MACE-MPA-0 (machine-learned potential) predicts that ZrSnGeSiO8 (I-4) has a bulk modulus K of 191 GPa.
PBE+D3(BJ) gives a (100) slab of Au3In (Pmmn) (9.4 Å film) (remark: doubtful: it includes the strain energy of another functional's geometry) a surface energy of 1.35 J/m^2.
rev-vdW-DF2 predicts that 2H-MoTe2 has a me* of 0.49 m_0.
PET-OMAD-S (machine-learned potential) predicts that HfZrGa (Ima2) has a polycrystalline transverse sound velocity of 2.349 km s⁻¹ and a Debye temperature from elastic constants of 290.0 K.
rev-vdW-DF2 predicts that BAs (P-6m2) has a volume of 18.2 A^3/atom. Measurements on BAs (F-43m) find a volume of 13.63 Å³/atom (diffraction).
vdW-DF-cx gives Al2Cl5F (I4/mmm) (remark: doubtful) a hole effective mass mh* harmonically averaged over directions of 0.788 m_0.
PBE predicts that a (001) slab of low-temperature Ni3Sn2 (8.2 Å film) has a nearest-neighbor distance averaged over all atoms of 2.532 Å, a distance between the top and bottom atomic planes of the slab of 6.643 Å and a minimum distance between any two atoms of 2.424 Å.
rSCAN predicts that a (010) slab of InGaS3 (Cc) (13.3 Å film) has a theoretical VBM–CBM gap of 1.92 eV. Measurements on bulk InGaS3 (P61) find a band gap of 2.73 eV (imaging spectroscopic ellipsometry).
PBEsol gives Mg substituting for Ga in InGaAl2N4 (P3m1) (1 in 4) a theoretical width of the largest electronic gap close to EF of 1.518 eV and a theoretical energy gap between occupied and unoccupied states of 0.000 eV.
LAK predicts that P substituting for N in CaN2 (I4/mmm) (1 in 16) (remark: doubtful: it includes the strain energy of another functional's geometry) has a substitution energy E_sub of 1.05 eV.
PBEsol gives a (11-20) slab of Ti (P6/mmm) (11.3 Å film) a surface energy of 2.25 J/m^2. Measurements on Ti (P63/mmc) find a mean surface energy of 1.7 J/m².
r2SCAN gives the (100) surface of SiGeN2O (P21) (14.3 Å film) a surface energy of 1.83 J/m^2.